{"compound": "stannous sulfide", "space_group": "Pm-3m, cubic", "method": "hybrid DFT (HSE06)", "cell volume per atom [Å3/atom]": 21.8, "measured": "SnS (Pnma): volume = 24.31 Å³/atom (diffraction)"}
{"compound": "Pb6CdSTe6", "space_group": "R3m, rhombohedral", "method": "DFT-PBEsol", "cell volume per atom [Å3/atom]": 31.2}
{"compound": "Cd2PtO4", "space_group": "Cmmm, orthorhombic", "method": "BEEF-vdW", "cell volume per atom [Å3/atom]": 15.0}
{"compound": "Hf2Ir", "space_group": "I4/mcm", "method": "DFT-PBEsol", "cell volume per atom [Å3/atom]": 19.3}
{"compound": "Fe6GaIn", "space_group": "P4/mmm, tetragonal", "method": "SevenNet-0 (machine-learned potential)", "cell volume per atom [Å3/atom]": 13.1}
{"compound": "Bi2AsSe2", "space_group": "C2/m, monoclinic", "system": "pressurized to 2 GPa", "method": "SCAN+rVV10", "cell volume per atom [Å3/atom]": 26.4}
{"compound": "BaPbTa2O6", "space_group": "P4/mmm, tetragonal", "method": "DFT-PBEsol", "cell volume per atom [Å3/atom]": 13.4}
{"compound": "Ir4Zn5", "space_group": "I4/mmm, tetragonal", "method": "DFT-PBEsol", "cell volume per atom [Å3/atom]": 13.8}
{"compound": "brookite titanium(IV) oxide", "system": "-0.75% strain applied along the [100] axis", "method": "rigid-ion Morse (force field)", "cell volume per atom [Å3/atom]": 10.8, "measured": "unstrained TiO2 (Pbca): volume = 10.72 Å³/atom (diffraction)"}
{"compound": "AlGaS2Se", "space_group": "Cmc2_1, orthorhombic", "system": "(010)-plane biaxial strain: +1.6%", "method": "PET-OMat-S+D3(BJ) (machine-learned potential)", "cell volume per atom [Å3/atom]": 20.9}
{"compound": "Sn4Ge5Si5", "space_group": "R3m, rhombohedral", "system": "(0001)-plane biaxial strain: -2%", "method": "vdW-DF2", "cell volume per atom [Å3/atom]": 27.2}
{"compound": "MgScPdNi", "space_group": "F-43m, cubic", "method": "r²SCAN-L", "cell volume per atom [Å3/atom]": 15.9}
{"compound": "Sc2PdZn", "space_group": "Fm-3m", "method": "WC", "cell volume per atom [Å3/atom]": 17.8}
{"compound": "Cu2ZnGeSTe3", "space_group": "Amm2", "method": "DFT-PBEsol", "cell volume per atom [Å3/atom]": 24.4}
{"compound": "Fr3RbNa2BiAs", "space_group": "P3m1, trigonal", "method": "DFT (r2SCAN)", "cell volume per atom [Å3/atom]": 46.0}
{"compound": "IrCo5Pt2", "space_group": "Amm2, orthorhombic", "method": "DFT-PBEsol", "cell volume per atom [Å3/atom]": 12.2}
{"compound": "Nb2MoNi", "space_group": "P4/mmm, tetragonal", "method": "DFT (r2SCAN)", "cell volume per atom [Å3/atom]": 15.5}
{"compound": "MgSnSeTe", "space_group": "P6_3mc, hexagonal", "method": "rev-vdW-DF2", "cell volume per atom [Å3/atom]": 31.4}
{"compound": "Mg2STe", "space_group": "Pmc2_1, orthorhombic", "method": "MACE-MPA-0 (machine-learned potential)", "cell volume per atom [Å3/atom]": 28.6}
{"compound": "Ta3MoW2C3", "space_group": "P3m1, trigonal", "method": "DFT-PBEsol", "cell volume per atom [Å3/atom]": 12.9}
{"compound": "Ba2IrO4", "space_group": "I4/mmm, tetragonal", "system": "(001)-plane biaxial strain: +2%", "method": "DFT (r2SCAN)", "cell volume per atom [Å3/atom]": 15.8}
{"compound": "Zr3CoSi3", "space_group": "C2/m, monoclinic", "method": "DFT-PBEsol", "cell volume per atom [Å3/atom]": 16.1}
{"compound": "cadmium silicon diarsenide", "space_group": "Cm, monoclinic", "method": "PET-OMat-S (machine-learned potential)", "cell volume per atom [Å3/atom]": 25.8}
{"compound": "Hf5TaAg2", "space_group": "P-4m2, tetragonal", "system": "+2.4% strain applied along the [001] axis", "method": "DFT-PBEsol", "cell volume per atom [Å3/atom]": 19.7}
{"compound": "pyrite-type zinc dioxide", "system": "+1% strain applied along the [110] axis", "method": "DFT (r2SCAN)", "cell volume per atom [Å3/atom]": 9.7}
{"compound": "SiGe4", "space_group": "R-3m, rhombohedral", "system": "pressurized to 3 GPa", "method": "DFT-PBEsol", "cell volume per atom [Å3/atom]": 21.4}
{"compound": "Ti5Al", "space_group": "Cmmm, orthorhombic", "method": "PET-MAD-S 1.6 (machine-learned potential)", "cell volume per atom [Å3/atom]": 16.9}
{"compound": "EuMg5", "space_group": "P6/mmm, hexagonal", "method": "HSE12s", "cell volume per atom [Å3/atom]": 27.9, "measured": "EuMg5 (P63/mmc): volume = 28.07 Å³/atom (diffraction)"}
{"compound": "Ru12Al2Ga", "space_group": "I4/m, tetragonal", "method": "DFT-PBEsol", "cell volume per atom [Å3/atom]": 13.5}
{"compound": "NaBiSTe", "space_group": "R3m", "method": "SevenNet-0 (machine-learned potential)", "cell volume per atom [Å3/atom]": 28.9}
{"compound": "Ba2MgAgAl4", "space_group": "C2/m, monoclinic", "system": "-0.8% strain applied along the [010] axis", "method": "DFT-PBEsol", "cell volume per atom [Å3/atom]": 27.3}
{"compound": "YbRuO3", "space_group": "Pnma, orthorhombic", "method": "DFT-PBEsol", "cell volume per atom [Å3/atom]": 11.0}